Within GGA-PBE, the neutral aluminum vacancy (VAl) in AlRu in R-3m, no. 166 ((111) biaxial strain ε = -1.5%, 32-atom cell, Ru-rich limit) (remark: doubtful: it includes the strain energy of another functional's geometry) is found to have a ΔEf of 2.65 eV.

Within GGA-PBE, CrSi4W(100) in C2/m, no. 12 (11.5 Å thick) (remark: doubtful) is found to have a computed bandgap of 0.00 eV.

As measured, InSe (layered, R3m) has an electron affinity of 4.45 eV (few layers). A sheet of monoclinic InSe in C2/m (1 layer) was studied in r²SCAN, where its electron affinity (EA) equals 3.59 eV.

Measurements on O2Sn (P42/mnm) find a formation enthalpy of -138.8 kcal/mol (rutile). rutile O2Sn was studied in DFT-LDA (remark: doubtful: it includes the strain energy of another functional's geometry), where its enthalpy of formation equals -1.86 eV/atom.